Computed values

Formula  Space group  Functional  V/N [Å³/atom]  expt.
LiMgPtGe  F-43m  GGA-PBEsol  14.8  -
hexagonal MgAg6Sn  P-6m2  r²SCAN  18.1  -
Ir2GaGe3  Cm  r²SCAN  16.6  -
orthorhombic Li2MgPdO3  Pmmn  r²SCAN  10.2  -
tetragonal TiSiAs  P4/nmm  r²SCAN  15.7  -
ScBO3  Cmc21  r²SCAN  11.5  ScBO3 (R-3c): volume 9.93 Å³/atom (diffraction)
beta1-K2ThF6  -  r²SCAN+rVV10  15.5  -
tetragonal bromine(V) fluoride  I4  r²SCAN  15.1  -
orthorhombic indium telluride chloride  Pnma  HSE06+D3  31.5  -
tetragonal CaPtZn2Ge  I4mm  r²SCAN  18.7  -
tetragonal Ba3TiO4(O2)  P4/mmm  r²SCAN  16.3  -
Sr2Cd2I  P63/mmc  r²SCAN+rVV10  35.5  -